DFT results

| compound | space group | case | functional | remark | cell volume per atom [Å^3/atom] | expt. |
|---|---|---|---|---|---|---|
| YAlO₃ | #62 | biaxially strained by +0.5% in the (001) plane | PBEsol | - | 10.2 | unstrained YAlO3 (P63/mmc): volume = 12.34 Å³/atom (diffraction) |
| Zr₄HfSiN₂ | #187 | biaxially strained by -1.2% in the (0001) plane | PBEsol | - | 16.0 | - |
| Bi₅As₄Te | #71 | - | r²SCAN | - | 28.4 | - |
| Se | #221 | - | LDA | - | 21.4 | Se (P21/c): volume = 30.13 Å³/atom (diffraction) |
| Mg4S2SeTe | P3m1 | +1% biaxial strain in the (0001) plane | PBEsol | - | 26.1 | - |
| La₂NiO₄ | #139 | +1.5% [001] uniaxial strain | SevenNet-l3i5 (machine-learned potential) | not the ground state | 13.8 | unstrained La2NiO4 (I4/mmm): volume = 13.52 Å³/atom (diffraction) |
| RbAmO₂F₂ | #166 | biaxially strained by +2.25% in the (112̄0) plane | PBEsol | - | 17.5 | - |
| Ca₂HgO₃ | #164 | - | PBEsol+D3(BJ) | - | 13.4 | - |